formula, space group, functional, result, lab value
C13H10ClN3O3, P-1, r2SCAN+rVV10, computed smallest valence-to-conduction band separation at the same k-point 3.06 eV, -
Ag3SBr, "Cmcm, orthorhombic", HSE06, computed smallest valence-to-conduction band separation at the same k-point 1.36 eV; computed Eg (with SOC) 1.30 eV, "Ag3SBr (cubic anti-perovskite, Pm-3m): band gap 0.97 eV (film, photothermal deflection spectroscopy)"
Mn3Fe(PO4)4, "Pm, monoclinic", HSE06, computed smallest valence-to-conduction band separation at the same k-point 2.78 eV, -
C15H17IO3, "P-1, triclinic", r2SCAN+rVV10, computed smallest valence-to-conduction band separation at the same k-point 3.33 eV; computed Eg (with SOC) 3.26 eV, -
RbKFe4S6, "Amm2, orthorhombic", HSE06, computed smallest valence-to-conduction band separation at the same k-point 2.50 eV, -
NiV2O6, "P-31m, trigonal", HSE06, computed smallest valence-to-conduction band separation at the same k-point 2.63 eV, -
Ba3Yb2O5Cl2, I4/mmm, r2SCAN, computed smallest valence-to-conduction band separation at the same k-point 0.93 eV; computed Eg (with SOC) 0.64 eV, -
PbNiF6, "R-3, rhombohedral", HSE06, computed smallest valence-to-conduction band separation at the same k-point 3.13 eV; computed Eg (with SOC) 3.12 eV, -
FrZnCmSe3, "Cmcm, orthorhombic", r2SCAN+rVV10, computed smallest valence-to-conduction band separation at the same k-point 2.45 eV; computed Eg (with SOC) 2.26 eV, -
CePaTi2O8, I-4, HSE06, computed smallest valence-to-conduction band separation at the same k-point 1.73 eV, -
Na3Ag3ZnCl8, "R-3m, rhombohedral", HSE06, computed smallest valence-to-conduction band separation at the same k-point 4.24 eV; computed Eg (with SOC) 4.19 eV, -
Ag2In2Se3S, "C2, monoclinic", HSE06, computed smallest valence-to-conduction band separation at the same k-point 1.18 eV; computed Eg (with SOC) 1.16 eV, -